According to r2SCANh, Cd$_{3}$HgSTe$_{3}$ (space group Pm) (at 3 GPa) has a volume of 30.6 Å³ per atom.
According to rVV10, Hf2TiSe3S3 (space group P1) (at 6 GPa) has a volume of 20.8 Å³ per atom.
At the HSE06 level, intermetallic Ag$_{2}$Cu$_{2}$InSn (space group I4mm) shows a volume of 18.5 Å³ per atom.
Experiment gives unstrained Sn (Fd-3m) a volume of 34.19 Å³/atom (diffraction). At the HSE06 level, diamond cubic tin (+1.2% biaxial strain in the (001) plane) shows a volume of 35.6 Å³ per atom.
According to r²SCAN, intermetallic Ta$_{5}$Nb$_{2}$ (space group R-3m) has a volume of 18.0 Å³ per atom.
Experiment gives Ca3PCl3 (Pm-3m) a volume of 26.22 Å³/atom (diffraction). According to r2SCAN+SOC, Ca$_{3}$PCl$_{3}$ (space group Cmmm) has a volume of 26.2 Å³ per atom.
According to PBEsol, Al4Si4AsP3 (space group Cm) has a volume of 20.8 Å³ per atom.
According to vdW-DF-cx, intermetallic Sc$_{2}$HfCu (space group P4/mmm) has a volume of 19.4 Å³ per atom.
In the lab, unstrained TiSi2 (Fddd) shows a volume of 14.14 Å³/atom (diffraction). At the MACE-MPA-0 (machine-learned potential) level, C54 titanium disilicide (space group Fddd) (-1.2% uniaxial strain along [100]) shows a volume of 13.9 Å³ per atom.
According to HISS, cobalt zinc germanide (Co$_{2}$ZnGe$_{2}$) (space group P-3m1) has a volume of 12.8 Å³ per atom.
According to HSE06, cobalt aluminum antimonide (CoAlSb) (space group F-43m) has a volume of 16.3 Å³ per atom.
According to r²SCAN, BiTeF (space group R-3m) has a volume of 26.5 Å³ per atom.
According to PBEsol, CaFeOSe (space group P2$_{1}$) has a volume of 18.0 Å³ per atom.
At the r²SCAN level, Co4CdInGe4 (space group C2/m) shows a volume of 15.0 Å³ per atom.
At the r²SCAN level, CdHgBe2Te4 (space group P3m1) shows a volume of 28.7 Å³ per atom.
According to r²SCAN, Ta3AlC (space group Cmcm) has a volume of 14.8 Å³ per atom.
At the MACE-MPA-0 (machine-learned potential) level, RbKAuAs (space group P21/m) (-1.5% biaxial strain in the (010) plane) shows a volume of 31.9 Å³ per atom.
According to AM05, indium tin fluoride (InSnF$_{5}$) (space group Immm) has a volume of 20.7 Å³ per atom.
At the rev-vdW-DF2 level, cesium rubidium bismuth sulfide (CsRbBi$_{2}$S$_{4}$) (space group C2) shows a volume of 34.6 Å³ per atom.
At the PBEsol level, lithium calcium cobalt hydride (LiCaCoH$_{6}$) (space group F-43m) shows a volume of 8.3 Å³ per atom.
At the PET-OMat-S (machine-learned potential) level, ordered HfSe$_{0.5}$S$_{0.5}$ (space group Imma) shows a volume of 19.0 Å³ per atom.
According to HSE12s, intermetallic TaNi$_{5}$ (space group Cmmm) has a volume of 11.4 Å³ per atom.
According to rVV10, Sn$_{3}$SSe$_{3}$Te$_{2}$ (space group P3m1) has a volume of 28.2 Å³ per atom.
According to GFN1-xTB (tight binding), In3PAs2 (space group Pmm2) has a volume of 27.5 Å³ per atom.
At the r²SCAN level, Ba2Bi2O5 (space group P21/c) shows a volume of 18.9 Å³ per atom.
According to r2SCAN0, Rb$_{2}$SiF$_{2}$Cl$_{4}$ (space group C2/m) has a volume of 24.9 Å³ per atom.
According to r²SCAN, intermetallic MgZrIrAl (space group F-43m) has a volume of 16.5 Å³ per atom.
According to AM05, CsKRb$_{2}$Mg$_{4}$P$_{4}$ (space group I4mm) has a volume of 27.0 Å³ per atom.
According to HSE06, InGa2BP3Sb (space group Amm2) has a volume of 21.0 Å³ per atom.
According to BEEF-vdW, LiAgAl$_{2}$Te$_{3}$Se (space group Cm) has a volume of 29.4 Å³ per atom.
According to r2SCAN+SOC, intermetallic VCu (space group Cmmm) has a volume of 12.5 Å³ per atom.
According to SevenNet-0 (machine-learned potential), Y$_{3}$BiO$_{2}$S$_{4}$ (space group Cm) has a volume of 20.2 Å³ per atom.